First-principles data

rigid-ion Morse (force field) gives Ba₂SnTiO₆ (P4/mmm, No. 123) ((001) biaxial strain, ε = +4.5%) a volume of 14.1 Å³/atom. rev-vdW-DF2 predicts that NbWSe2Te2 (P3m1) (-1.5% biaxial strain in the (0001) plane) has a density of states within about 0.2 eV of the Fermi level of 0.612 states/eV per atom, an energy relative to the unstrained cell of 6.295 meV/atom and a mean in-plane stress, positive in tension of -2.691 GPa. LDA predicts that ZrCuPb₂ (P4/nmm, No. 129) has a density of states within about 0.2 eV of the Fermi level of 0.499 states/eV per atom. Tersoff (force field) gives ordered Ge₀.₇₅Si₀.₂₅ (P4̄m2, No. 115) (+2% [001] uniaxial strain, lateral dimensions fixed) an energy relative to the unstrained cell of 3.751 meV/atom and a uniaxial stress, positive in tension of 2.708 GPa. PBE+D3(BJ) predicts that Ag₂Hg (P6/mmm, No. 191) has a volume of 18.5 Å³/atom. LDA predicts that Co₄GePb (P6̄m2, No. 187) has a density of states within about 0.2 eV of the Fermi level of 1.685 states/eV per atom, a spin polarisation near the Fermi level of -56.83 % and a largest spin moment on one atom of 1.030 μB. MACE-MPA-0 (machine-learned potential) gives Ba₂RuNbO₆ (P4/mmm, No. 123) a bulk modulus of 155 GPa. LDA gives Be₂HfCo (Fm3̄m, No. 225) (remark: doubtful; without LO-TO splitting) a highest zone-center phonon frequency of 560 cm-1. In the lab, unstrained Mg3Sb2 (P-3m1) shows a volume of 26.18 Å³/atom (diffraction). LDA predicts that magnesium antimonide (P3̄m1, No. 164) (under uniaxial strain of +1.6% in the [0001] direction) has a volume of 25.2 Å³/atom. GLLB-SC gives ordered Ge₀.₇₅Si₀.₂₅O₂ (C2/m, No. 12) a mean electron effective mass of 0.34 m_e. In experiments on NbSe2 (P-6m2), the volume is 21.56 Å³/atom (diffraction). GFN1-xTB (tight binding) gives 1T-niobium diselenide (P3̄m1, No. 164) a volume of 17.3 Å³/atom. In experiments on BiFeO3 (R3c), the ordered moment is 3.9 μB (for Fe, give or take 0.2, including the spin that spreads onto neighbouring oxygen, at 5 K, by inelastic neutron scattering, on a single crystal). r²SCAN gives α-bismuth ferrite (P = 1.5 GPa) a largest spin moment on one atom of 3.967 μB. PET-OMAD-S (machine-learned potential) predicts that NbTi₃Si₄ (Pmmm, No. 47) has a volume of 14.5 Å³/atom. PET-OMat-S (machine-learned potential) predicts that RhNiAl₂ (P4/mmm, No. 123) has a volume of 12.8 Å³/atom. PW91 predicts that a free-standing 2D crystal of HfSSe (remark: without LO-TO splitting) has a highest zone-center phonon frequency of 301 cm-1. PET-MAD-S 1.6 (machine-learned potential) gives In4PAs3 (Pmm2) (+2.4% biaxial strain in the (001) plane) a volume of 28.2 Å³/atom.